Calculated properties

When S incorporated on the As sublattice in chalcopyrite ZnSnAs2 (doped with 25% sulfur) is calculated with r²SCAN, the calculated largest spacing between adjacent energy levels near the Fermi level is 0.298 eV and the calculated occupied-unoccupied gap is 0.000 eV. Experiment gives undoped ZnSnAs2 (I-42d) a band gap of 0.7 eV (polycrystal, thermal gap from Arrhenius slope of high-temperature conductivity).
We ran GGA-PBEsol on a neutral As vacancy in In2NAs [R3m] (52-atom cell, from the pure elements) and found that its ΔE_f is -0.20 eV.
When the (0 0 1) face of bridgmanite (MgSiO3) (film thickness 7.1 Å) is calculated with LDA, the mean NN distance is 1.798 Å, the film thickness t from the outermost nuclear positions is 6.428 Å and the minimum atomic pair distance r_min is 1.653 Å.
We ran rev-vdW-DF2 on a nanosheet of PbBr2 [#164] (2-layer slab) and found that its ionization potential is 7.07 eV.
When Y2ScAlO6 [#146] is calculated with MACE-MPA-0 (machine-learned potential), the polycrystalline shear modulus in the Voigt-Reuss-Hill approximation is 77.95 GPa, the modulus of elasticity (Hill average) is 196.7 GPa, the elastic modulus C11 is 304.3 GPa, the elastic modulus C12 is 137.6 GPa, the elastic modulus C13 is 75.21 GPa and the elastic modulus C33 is 154.6 GPa.
When HgZnSeTe [#156] is calculated with r²SCAN, the a-axis lattice constant is 4.339 Å and the unit-cell parameter c is 7.116 Å.
When MoGeSi [#107] is calculated with GGA-PBEsol, the lowest zone-centre optic mode frequency (negative when imaginary) is 201.7 cm-1.
We ran MS2 on Hf5Co4Ni [#123] and found that its electronic DOS in a window of about ±0.4 eV centered on the Fermi energy is 0.639 states/eV per atom and its DOS spin polarization near E_F is 39.74 %.
We ran SevenNet-l3i5 (machine-learned potential) on SrLiAl [#194] and found that its elastic modulus C44 is 11.39 GPa, its highest Γ-point phonon frequency of the simulation cell is 278.9 cm-1, its Poisson's ratio from the Hill-averaged bulk and shear moduli is 0.263, its longitudinal wave velocity of the polycrystalline aggregate is 4.077 km/s, its transverse sound velocity v_t of the polycrystalline aggregate is 2.312 km/s and its θ_D from elastic constants is 251.1 K.
We ran GGA-PBE on the neutral Y vacancy (site 1 of 2) in cubic Y2O3 (40 atoms/cell) and found that its total spin magnetic moment of the cell is 3 μ_B and its largest on-site spin moment is 0.353 μ_B.
When the (001) surface of alpha-MoSi2 [I4/mmm] (11.7 Å film) is calculated with SevenNet-0 (machine-learned potential), the surface energy is 1.19 J m-2.
We ran PBE+D3(BJ) on P incorporated on the S sublattice (next to 2 Sn and 1 Zr) in ZrSnS4 [#10] (doped with 6.25% phosphorus) and found that its total spin magnetic moment of the cell is 0.926 μ_B and its largest on-site spin moment is 0.259 μ_B.
We ran PBE+D3(BJ) on the (11-20) face of CsICl2 [#166] (film thickness 9.0 Å) and found that its EA is 3.66 eV.
When the (1 1 0) face of MnNiO2 [#123] (film thickness 4.4 Å) is calculated with rigid-ion Morse (force field) (remark: not the ground state), the surface energy is 0.98 J m-2.
We ran GGA-PBE on the (110) surface of SnS2 [Pa-3] (6.8 Å film) and found that its ionization potential is 5.30 eV. In the lab, SnS2 (P-3m1) shows an ionisation energy of 6.44 eV (single crystal, 300 K, slight surface contamination, possible band bending, XPS).
When Ba2CaPbTi4O12 [I4/mmm] is calculated with r2SCAN+rVV10 (remark: doubtful: it includes the strain energy of another functional's geometry), the formation energy per atom is -3.26 eV/atom.
We ran GGA-PBE on the (1 0 0) face of TaNbN [#129] (film thickness 6.3 Å) and found that its electronic DOS in a window of about ±0.2 eV centered on the Fermi energy is 0.795 states/eV per atom.
When the (0 0 1) face of monoclinic InGaO3 [#12] (film thickness 11.8 Å) is calculated with RPBE, the EA is 5.64 eV.
We ran LDA on the (1 0 0) face of VTaO4 [#65] (film thickness 13.2 Å) and found that its net magnetization is 0.30 μB per atom.
When TiVO4 [#65] is calculated with LAK, the net magnetization is 0.17 μB per atom.
We ran LDA on a nanosheet of r-BN (3-layer slab) and found that its average electron effective mass is 0.49 m0.
We ran r²SCAN on TiSiO4 [#65] and found that its V/N is 9.1 Å^3/atom.
When a neutral Nb-on-Al antisite (next to 8 Al, 3 Nb and 1 Ti) in TiNbAl6 [#12] (24-atom supercell, referenced to the pure elements) is calculated with MACE-MPA-0 (machine-learned potential), the ΔE_f is 1.41 eV.
We ran PET-OMat-S (machine-learned potential) on YSc4N5 [C2/m] (remark: without LO-TO splitting) and found that its highest optical phonon frequency at Γ is 601 cm-1.